{"formula": "TiOCl", "sg": "Pmmn", "measured": "bulk modulus 31 GPa (orthorhombic layered oxyhalide, ambient-pressure phase, 300 K, synchrotron x-ray powder diffraction)", "xc": "r²SCAN", "bulk modulus K [GPa]": 30}
{"formula": "SrIn₂As₂", "sg": "P6₃/mmc", "xc": "r2SCAN0", "bulk modulus K [GPa]": 54}
{"formula": "α-WSi₂", "measured": "bulk modulus 222 GPa", "xc": "r²SCAN", "bulk modulus K [GPa]": 235}
{"formula": "ZnAl₂O₄ spinel", "sg": "Fd-3m", "measured": "bulk modulus 201.7 GPa (gahnite, powder, isothermal, third-order Birch-Murnaghan, unusually high K' = 7.62)", "xc": "HSE06+D3", "bulk modulus K [GPa]": 221}
{"formula": "galena (PbS)", "sg": "Fm-3m", "measured": "bulk modulus 62 GPa (cubic, polycrystal, 293 K)", "xc": "r2SCAN+D3", "bulk modulus K [GPa]": 60}
{"formula": "hcp Tm", "measured": "bulk modulus 44.5 GPa (hcp, 300 K, adiabatic)", "xc": "PET-OMat, Reuss's bound at 300 K, on a structure that the potential relaxed and DFT didn't", "bulk modulus K [GPa]": 39}
{"formula": "phenacite (Be₂SiO₄)", "measured": "bulk modulus 208.6 GPa (phenakite, 298 K)", "xc": "optB88-vdW", "bulk modulus K [GPa]": 181}
{"formula": "YB₆", "sg": "Pm-3m", "measured": "bulk modulus 165.9 GPa (cubic CaB6-type, 300 K, synchrotron X-ray diffraction in diamond anvil cell)", "xc": "revTPSS", "bulk modulus K [GPa]": 177}
{"formula": "ZB InAs", "measured": "bulk modulus 58 GPa (cubic)", "xc": "BEEF-vdW", "bulk modulus K [GPa]": 45}
{"formula": "CoF2", "sg": "P42/mnm", "measured": "bulk modulus 110.41 GPa (rutile, 298 K, adiabatic, Hill average from single-crystal elastic constants, ultrasonic pulse)", "xc": "HSE", "bulk modulus K [GPa]": 108}
{"formula": "antifluorite Be₂B", "sg": "Fm-3m", "measured": "bulk modulus 124 GPa (298 K, adiabatic)", "xc": "revTPSS", "bulk modulus K [GPa]": 148}
{"formula": "rocksalt BaS", "sg": "Fm-3m", "measured": "bulk modulus 55.1 GPa (high-pressure X-ray diffraction)", "xc": "SCAN", "bulk modulus K [GPa]": 45}
{"formula": "portlandite Ca(OH)₂", "measured": "bulk modulus 37.8 GPa (powder, static compression)", "xc": "B3LYP, Reuss's bound, as under hydrostatic pressure", "bulk modulus K [GPa]": 17}
{"formula": "rock-salt RbCl", "sg": "Fm-3m", "measured": "bulk modulus 16 GPa (polycrystal, 298 K)", "xc": "B3LYP", "bulk modulus K [GPa]": 14}
{"formula": "ZrB₁₂", "sg": "Fm-3m", "measured": "bulk modulus 234 GPa (from elastic constants measured at low temperature)", "xc": "PET-OMAD, Reuss's bound at 300 K, on a structure that the potential relaxed and DFT didn't", "bulk modulus K [GPa]": 232}
{"formula": "cubic MnV₂O₄", "xc": "vdW-DF3-opt2", "bulk modulus K [GPa]": 174}